DFT results

| Crystal | Space group | Case | experimental value | Theory | Remark | Result |
|---|---|---|---|---|---|---|
| Ta4ReMo2Ir | Pmmm | - | - | LDA | - | volume per atom 15.9 Å³/atom |
| TiTaC | R3m | - | - | AM05 | - | N(E) within ~0.4 eV of E_F 0.671 states/eV per atom |
| BaH2TeO2F4 | Pmn21 | antimony-on-tellurium substitution, 1 in 4 | undoped BaH2TeO2F4 (Pmn21): optical gap = 5.9 eV | RS-DDH | doubtful | theoretical widest gap in the density of states around E_F 3.858 eV |
| pyrite-type palladium diselenide(001) | - | 12.5 Å film | - | LDA | doubtful: it includes the strain energy of another functional's geometry | E_surf 0.69 J/m2 |
| Tl2ReCl2Br4(001) | C2/m | 5.9 Å film | - | PBEsol | not the ground state | EA 4.92 eV |
| Cu2Sn3 | - | thin (0001)-oriented layer, about 13 Å thick, with Sb for the outermost Sn | - | HSE06 | - | theoretical bandgap 0.00 eV |
| LaAg5F8 | I-4m2 | gold-on-silver substitution (site 2 of 2), 1 in 10 | - | vdW-DF2 | - | theoretical widest gap in the density of states around E_F 1.053 eV; theoretical HOMO-LUMO gap 1.053 eV |
| Ga5Al2P7 | R3m | neutral vacant phosphorus site (site 3 of 7), 42-atom cell | - | HSE06 | doubtful | theoretical widest gap in the density of states around E_F 0.890 eV; net spin magnetisation per cell 1 μ_B; maximum atom-resolved spin moment 0.148 μ_B |